* Al2In2NP3 (Cm): DFT (PBEsol) volume per atom 19.8 A^3/atom
* YAu2Al (No. 225): hybrid DFT (HSE06) volume per atom 19.6 A^3/atom
* NiCuIn (No. 216): hybrid DFT (HSE06) volume per atom 16.6 A^3/atom
* BaSi2 (barium disilicide) (No. 191), (11-20) biaxial strain, ε = -3%: DFT (LDA) volume per atom 23.0 A^3/atom; vs expt.: unstrained BaSi2 (P6/mmm): volume = 26.87 Å³/atom (diffraction)
* TiB3N4 (No. 6): DFT (LDA) volume per atom 7.5 A^3/atom
* dehydroxylated pyrophyllite (Al2Si4O11) (No. 2), (001) biaxial strain, ε = +0.75%: rVV10 volume per atom 13.4 A^3/atom; vs expt.: unstrained Al2Si4O11 (P-1): volume = 13.06 Å³/atom (diffraction)
* ordered Rb0.8K0.2H (No. 166): BLYP volume per atom 27.8 A^3/atom
* Sc2BaSnO6 (R3): DFT (PBEsol) volume per atom 13.2 A^3/atom